Computed values

[DFT-LDA] tetragonal RbMgSb [#129], at 1.5 GPa (remark: doubtful): static permittivity = 11.4
[r²SCAN] monoclinic CdAsS2Br [#12]: lattice constant a = 13.06 Å, lattice constant b = 3.767 Å, lattice constant c = 9.849 Å, density = 4.542 g/cm³, mean distance to the nearest neighbour = 2.474 Å, β of the conventional cell = 91.64 °
[PET-OMat-S (machine-learned potential)] BaNiIn [P-6m2]: bulk modulus = 37 GPa
[HSE] LaNi2As2 [I4/mmm], +1.5% biaxial strain in the (001) plane: density of states within about 0.2 eV of the Fermi level = 0.308 states/eV per atom, energy relative to the unstrained cell = 4.716 meV/atom, mean in-plane stress, positive in tension = 3.057 GPa
[GGA-PBEsol] FeAgO4 [I-4], on the lattice of RuAgO4: lowest optical phonon at the zone centre (negative if imaginary) = 74.54 cm⁻¹
[r2SCAN+D3(BJ)] tetragonal CsAgC2 [#131]: volume = 29.3 Å³ per atom
[r²SCAN] tetragonal Hf2PdAg [#123] (remark: without LO-TO splitting): top optical phonon = 138 cm⁻¹
[HISS] tetragonal ordered ZrIn0.5Al0.5 [#123]: elastic constant C13 = 65.88 GPa, elastic constant C33 = 176.4 GPa, elastic constant C44 = 90.38 GPa, Poisson's ratio (Hill average) = 0.251, longitudinal speed of sound in a polycrystal = 5.406 km/s, transverse speed of sound in a polycrystal = 3.116 km/s
[r²SCAN] hexagonal ordered Si0.5Ge0.5 [#187] (remark: without LO-TO splitting): top optical phonon = 468 cm⁻¹ [observed: Si0.5Ge0.5 (diamond-type random alloy, Fd-3m): highest zone-centre phonon 490 cm⁻¹ (film, 300 K, Raman scattering)]
[r2SCAN+D4] zinc-blende AlAs [F-43m], +2% biaxial strain in the (111) plane: calculated smallest direct gap = 2.268 eV [observed: unstrained AlAs (zincblende, F-43m): smallest direct gap 2.95 eV (300 K)]
[r2SCANh] orthorhombic Li2MgCdBiSb [#25]: calculated smallest direct gap = 1.229 eV
[revTPSS] monoclinic InAl2NAs2 [#8]: density of states within about 0.2 eV of the Fermi level = 0.069 states/eV per atom